formula  symmetry  functional  remark  result  experiment
hexagonal SnGaPu  P6/mmm, No. 191  LDA  -  electronic density of states near the Fermi level (within about 0.2 eV) 2.151 states/eV per atom; spin polarization P close to the Fermi level 77.05 %; max. atomic spin moment ms 4.901 Bohr magnetons  -
trigonal Pt2RhNi3  P3m1, No. 156  MACE-MPA-0 (machine-learned potential)  -  c44 38.77 GPa; Poisson's ratio νH in the Hill approximation 0.363; polycrystalline longitudinal sound velocity 4.748 km/s; transverse acoustic velocity vT in polycrystalline form 2.200 km/s; elastic-constant Debye temperature TD 310.9 K  -
triclinic C10H11NTe  P-1, No. 2  r2SCAN+D3(BJ)  -  volume 10 Å³ per atom  volume 11.24 Å³/atom (294 K, diffraction)
RuNiPtIn  F-43m  HSE06  doubtful: it includes the strain energy of another functional's geometry  formation energy 0.0 eV/atom  -